Calculated properties

B2 CoFe (space group Pm-3m) was studied in DFT (PBE), where its electronic density of states near the Fermi level (within about 0.2 eV) equals 0.695 states/eV per atom, its spin polarisation in the vicinity of the Fermi level equals -58.28 % and its largest local magnetic moment (spin contribution) equals 2.809 Bohr magnetons. When it is measured, the ordered moment is 2.9 μB (for Fe, ordered alloy, neutron diffraction and magnetometer). AlGaN2 (space group No. 26) was studied in DFT (PBE), where its cell parameter a equals 3.175 angstrom, its cell length b equals 5.490 angstrom, its cell parameter along the c axis equals 5.145 angstrom, its ρ equals 4.619 g/cm^3, its ⟨dNN⟩ equals 1.919 angstrom and its minimum atomic pair distance r_min equals 1.902 angstrom. Within DFT (PBE), HgCdSSe(11-20) surface (space group No. 156) (4.2 Å film) is found to have a calculated energy band gap of 1.87 eV. VTiSi2(010) surface (space group No. 65) (8.4 Å film) was studied in DFT (PBE), where its work function φ equals 3.94 eV. Al-site In (In_Al) (next to 1 Cu and 6 Pt) in Al4CuPt3 (space group No. 146) (1 in 16) was studied in DFT (PBEsol), where its electronic density of states near the Fermi level (within about 0.4 eV) equals 0.215 states/eV per atom. Within DFT (PBE), P-site As (As_P) in chalcopyrite-type zinc germanium diphosphide (1 in 16) (remark: doubtful: it includes the strain energy of another functional's geometry) is found to have an energy of substitution of 0.18 eV. Within r2SCAN meta-GGA, the (100) surface of LaCu2Sn2 (space group P4/nmm) (9.0 Å film) is found to have a work function φ of 4.12 eV. The neutral B interstitial (B_i) in rutile-type rhodium(IV) oxide (24-atom cell, O-rich) was studied in DFT (PBE) (remark: doubtful: it includes the strain energy of another functional's geometry), where its formation enthalpy equals -2.11 eV. S-site P (P_S) (site 1 of 2) in Pb4S3Se (space group No. 123) (1 in 12) was studied in MACE-MPA-0 (machine-learned potential), where its energy of substitution equals 1.69 eV. N substituting for O in SiO2 (space group I41/amd) (25% N) was studied in DFT (PBE), where its cell parameter a equals 3.576 angstrom, its cell parameter along the c axis equals 8.678 angstrom, its average distance from the dopant site to its 3 nearest neighbors equals 1.834 angstrom and its volumetric strain based on volume per atom equals 3.279 %. Within r2SCAN meta-GGA, a neutral vacant O site (Va_O) (4-fold site) in BiNa3O4 (space group No. 13) (32-atom cell) is found to have a maximum host-atom displacement of 0.245 angstrom. Within PBEsol+D3(BJ)+SOC, a 2D sheet of Ga2TeSe (space group No. 160) (2 layers) is found to have a calculated energy band gap of 0.63 eV. In experiments on GaTe0.5Se0.5 (alloy, monoclinic, C2/m), the band gap is 1.8 eV (nanostructure, photoluminescence). Within DFT (PBE), a neutral vacant Pb site (Va_Pb) in PbMoO4 (lead molybdenum oxide) (space group No. 15) (24-atom cell, from the pure elements) (remark: doubtful: it includes the strain energy of another functional's geometry) is found to have a formation enthalpy of 5.32 eV. A 2D sheet of Sb2SSeTe (space group No. 160) (2 layers) was studied in MACE-MPA-0+D3(BJ) (machine-learned potential), where its cleavage energy equals 0.42 J/m². Au5Li2(100) surface (space group No. 12) (9.4 Å film) was studied in DFT (PBEsol), where its work function φ equals 4.12 eV. CdBaPF(100) surface (space group No. 129) (6.4 Å film) was studied in SevenNet-l3i5 (machine-learned potential), where its surface energy σ equals 0.53 J/m². roquesite (copper indium disulfide) was studied in r2SCAN meta-GGA, where its cell parameter a equals 5.523 angstrom and its cell parameter along the c axis equals 11.12 angstrom. Measurements on it find a = 5.528, c = 11.08 Å (chalcopyrite, 298 K). Within rev-vdW-DF2, a sheet of C (space group R-3m) (1 layer) is found to have a ⟨dNN⟩ of 1.423 angstrom, a height difference Δz between the highest and lowest atoms of 0.000 angstrom and a cell parameter a of 2.465 angstrom. Within DFT (PBE), the (101) facet of Ba-122 (barium iron arsenide) (11.4 Å film) (remark: doubtful) is found to have a surface energy σ of 1.18 J/m². Within LAK, Ga4InAlN6 (space group No. 8) (remark: doubtful: it includes the strain energy of another functional's geometry) is found to have a mixing energy relative to AlIn5N6 and AlGa5N6 in the P31m structure of 21.49 meV atom⁻¹. Within DFT-LDA, a 2D sheet of Bi3SbTe6 (space group No. 6) (1 layer) is found to have an E_vac − E_CBM of 4.65 eV. Within r2SCAN meta-GGA, the (11-20) surface of RhCo (space group R-3m) (5.2 Å film) (remark: doubtful: it includes the strain energy of another functional's geometry) is found to have a surface energy σ of 2.27 J/m². Within PET-OMat-S (machine-learned potential), Ni6PtCoSi8 (space group No. 6) is found to have a formation energy from the elements of -0.51 eV atom⁻¹. A 2D sheet of AsPTe3 (space group No. 12) (2 layers) was studied in r2SCAN+D3(BJ), where its ⟨dNN⟩ equals 2.644 angstrom, its height difference Δz between the highest and lowest atoms equals 13.40 angstrom and its average interlayer spacing equals 7.260 angstrom. Within DFT (PBEsol), Ca2NI(11-20) surface (space group No. 166) (3.8 Å film) is found to have an IP of 3.40 eV. Within MACE-MPA-0+D3(BJ) (machine-learned potential), AlInO3 (space group No. 161) is found to have a bulk modulus B0 of 173 GPa. Within DFT (PBE), a neutral vacant Zr site (Va_Zr) (site 1 of 4) in Zr4HfC2N3 (space group No. 8) (30-atom cell, from the pure elements) is found to have a formation enthalpy of 5.18 eV. Within DFT (PBEsol), CuAlSnO4 (space group Imma) is found to have an electronic density of states near the Fermi level (within about 0.4 eV) of 0.270 states/eV per atom, a spin polarisation in the vicinity of the Fermi level of -40.02 % and a largest local magnetic moment (spin contribution) of 0.252 Bohr magnetons. Within SCAN, the (10-10) surface of hexagonal LiZnSb (space group P63mc) (7.7 Å film) is found to have an IP of 4.21 eV. Within HSE06 hybrid DFT, vacancy-ordered double perovskite cesium titanium(IV) chloride(111) surface (17.6 Å film) is found to have a calculated smallest valence-to-conduction band gap at the same k-point of 3.708 eV. Within optB88-vdW, Sn-site Ga (Ga_Sn) (next to 1 Ge and 3 Si) in Sn2GeSi (space group No. 160) (1 in 14) (remark: doubtful: it includes the strain energy of another functional's geometry) is found to have an energy of substitution of -0.02 eV. TaZr3Si2Ge2 (space group No. 69) was studied in r2SCAN meta-GGA (remark: doubtful: it includes the strain energy of another functional's geometry), where its mixing energy relative to Zr2SiGe and Ta2SiGe in the Pmmm structure equals 17.02 meV atom⁻¹.